With HSE06, we obtain for D022 VNi₃ a cell volume per atom of 10.8 Å³ per atom. When VNi3 (I4/mmm) is measured, the volume is 11.31 Å³/atom (diffraction). With PET-OMat-S (machine-learned potential), we obtain for NbCoSi (F-43m) (+4.5% uniaxial strain along [111]) a cell volume per atom of 15.3 Å³ per atom. With r²SCAN+rVV10, we obtain for tetragonal Ir₂CuZn (P4mm, tetragonal) a cell volume per atom of 13.3 Å³ per atom. Calculations on rhombohedral Zr₃S₅Se (R3, rhombohedral) with HSE06+D3(BJ) yield a cell volume per atom of 21.8 Å³ per atom. With rVV10, we obtain for tetragonal xenon(II) fluoride (XeF₂) (I4/mmm, tetragonal) (P = 6 GPa) a cell volume per atom of 17.1 Å³ per atom. Calculations on tetragonal Zr₃GeO₈ (I4̄2m, tetragonal) ((110) biaxial strain, ε = +2%) with PET-MAD-S 1.6 (machine-learned potential) yield a cell volume per atom of 11.3 Å³ per atom. When unstrained Zr3GeO8 (I-42m) is measured, the volume is 10.91 Å³/atom (diffraction). With BLYP, we obtain for Mg2PbGeSb4 (I-4) a cell volume per atom of 37.5 Å³ per atom. With LDA, we obtain for orthorhombic CsTlTaSI₅ (Imm2, orthorhombic) a cell volume per atom of 35.4 Å³ per atom.